Calculated properties

Task: estimate the PBEsol result for KNbN2 (Fd-3m, No. 227).
Answer: isotropic shear modulus μ (Hill approximation) 23.37 GPa, VRH Young's modulus 64.94 GPa, C11 114.4 GPa, C12 89.42 GPa and C44 35.49 GPa

Q: What does PET-MAD-S 1.6 (machine-learned potential) give for In2Al4PSb5 (P3m1, No. 156)?
A: The isotropic shear modulus μ (Hill approximation) is 25.17 GPa, the VRH Young's modulus is 64.96 GPa, the C11 is 85.76 GPa, the C12 is 36.70 GPa, the C13 is 28.30 GPa and the C33 is 106.9 GPa.

Task: estimate the MACE-MPA-0+D3(BJ) (machine-learned potential) result for In3GaSe3S (Cm, No. 8).
Answer: isotropic shear modulus μ (Hill approximation) 15.89 GPa, VRH Young's modulus 39.99 GPa and Poisson's ratio (Hill) 0.258

Task: estimate the PET-MAD-S 1.6 (machine-learned potential) result for Li4SrAs2 (R-3m, No. 166).
Answer: isotropic shear modulus μ (Hill approximation) 33.54 GPa, VRH Young's modulus 78.14 GPa, C11 96.14 GPa, C12 15.98 GPa, C13 9.83 GPa and C33 87.12 GPa

Q: What does MACE-MPA-0 (machine-learned potential) give for beta-Co?
A: The isotropic shear modulus μ (Hill approximation) is 105.5 GPa, the VRH Young's modulus is 270.4 GPa, the C11 is 292.7 GPa, the C12 is 162.9 GPa, the C44 is 146.1 GPa and the Poisson's ratio (Hill) is 0.281.
When it is measured, the Young's modulus is 199.7 GPa (β (fcc), 298 K), the C11 is 225 GPa (298 K), the C12 is 160 GPa (298 K), the C44 is 92 GPa (298 K) and the Poisson's ratio is 0.337 (β (fcc), 298 K). When Co (P63/mmc) is measured, the shear modulus is 74.82 GPa (polycrystal, 298 K).

Q: What does MACE-MPA-0 (machine-learned potential) give for NaICl2 (P63/mmc, No. 194)?
A: The isotropic shear modulus μ (Hill approximation) is 3.87 GPa, the VRH Young's modulus is 10.50 GPa, the C11 is 11.91 GPa, the C12 is 3.85 GPa, the C13 is 11.37 GPa and the C33 is 71.16 GPa.

Q: What does PET-OMat-S+D3(BJ) (machine-learned potential) give for Bi2S2Se (R-3m, No. 166)?
A: The isotropic shear modulus μ (Hill approximation) is 19.05 GPa, the VRH Young's modulus is 48.90 GPa, the C11 is 80.82 GPa, the C12 is 28.43 GPa, the C13 is 22.59 GPa and the C33 is 45.46 GPa.

Q: What does EAM (force field) give for NiAuAl4 (P3m1, No. 156) (remark: doubtful: it relaxed to a cell whose proportions differ from the given one's by over 8%)?
A: The isotropic shear modulus μ (Hill approximation) is 28.19 GPa, the VRH Young's modulus is 76.92 GPa, the C11 is 158.9 GPa, the C12 is 87.79 GPa, the C13 is 68.94 GPa and the C33 is 107.1 GPa.

Q: What does PET-MAD-S 1.6+D3(BJ) (machine-learned potential) give for C5H5BrIN (P21/m, No. 11)?
A: The isotropic shear modulus μ (Hill approximation) is 4.26 GPa, the VRH Young's modulus is 11.37 GPa and the Poisson's ratio (Hill) is 0.335.

Task: estimate the PET-OMAD-S (machine-learned potential) result for SrCaCu2As2 (P-3m1, No. 164).
Answer: isotropic shear modulus μ (Hill approximation) 43.90 GPa, VRH Young's modulus 106.9 GPa, C11 153.8 GPa, C12 40.25 GPa, C13 32.00 GPa and C33 80.11 GPa

Task: estimate the SevenNet-0+D3(BJ) (machine-learned potential) result for C10Br8N2 (P21/c, No. 14).
Answer: isotropic shear modulus μ (Hill approximation) 4.36 GPa, VRH Young's modulus 11.80 GPa and Poisson's ratio (Hill) 0.352

Q: What does PET-OMat-S (machine-learned potential) give for TaMnGaC (P-6m2)?
A: The isotropic shear modulus μ (Hill approximation) is 97.92 GPa, the VRH Young's modulus is 243.8 GPa, the C11 is 287.6 GPa, the C12 is 104.2 GPa, the C13 is 101.2 GPa and the C33 is 247.9 GPa.